Within r²SCAN, ordered Mg0.25Hg0.75S (R3m) is found to have a volume per atom of 25.2 Å³/atom.
Within GFN1-xTB (tight binding), In3Al2P3As2 (R3m) (at 2 GPa) is found to have a volume per atom of 23.8 Å³/atom.
ZnRu4Hf3 (R-3m) ((0001) biaxial strain, ε = +2%) was studied in SevenNet-0 (machine-learned potential), where its volume per atom equals 16.6 Å³/atom.
AlAsSiS (P3m1) ((0001) biaxial strain, ε = +1%) was studied in r2SCAN+D3(BJ), where its volume per atom equals 22.7 Å³/atom.
NaRhF6 (R-3) (-0.5% biaxial strain in the (0001) plane) was studied in SevenNet-l3i5 (machine-learned potential), where its volume per atom equals 15.5 Å³/atom.
Within HSE06+D3, C6H3I3 (P212121) is found to have a volume per atom of 19.9 Å³/atom. In the lab, it shows a volume of 18.62 Å³/atom (161 K, diffraction).
GaAuLaCa (P42/mmc) was studied in PET-OMat-S (machine-learned potential), where its volume per atom equals 26.1 Å³/atom.
Within PET-OMAD-S (machine-learned potential), Cu3Pt3Hf2 (Pmmm) (at 4.5 GPa) is found to have a volume per atom of 14.6 Å³/atom.
rocksalt stannous sulfide (Fm-3m) was studied in r²SCAN, where its volume per atom equals 24.5 Å³/atom. Experiment gives it a volume of 24.39 Å³/atom (diffraction).
Au4InSn2Sb (I4/mmm) was studied in PBEsol, where its volume per atom equals 22.5 Å³/atom.
In5BP6 (C2/m) (at 10 GPa) was studied in PET-OMAD-S (machine-learned potential), where its volume per atom equals 17.1 Å³/atom.
Within r²SCAN, C8H28F10N4O2Ti2 (P21/c) (at 2.5 GPa) (remark: not the ground state) is found to have a volume per atom of 7.4 Å³/atom. Experiment gives C8H28F10N4O2Ti2 (P21/c) at ambient pressure a volume of 8.26 Å³/atom (293 K, diffraction).
Within PBEsol, Co2MnCrZr2 (Cmcm) ((100) biaxial strain, ε = +1.5%) (remark: doubtful) is found to have a volume per atom of 14.0 Å³/atom.
Within r2SCAN+rVV10, Co3WSi5 (I-4m2) is found to have a volume per atom of 13.1 Å³/atom.
Ge7Si4C3 (R3m) ((0001) biaxial strain, ε = +0.8%) was studied in PBEsol, where its volume per atom equals 17.3 Å³/atom.
Within SevenNet-l3i5 (machine-learned potential), TaCs2Br6 (Fm-3m) is found to have a volume per atom of 38.6 Å³/atom.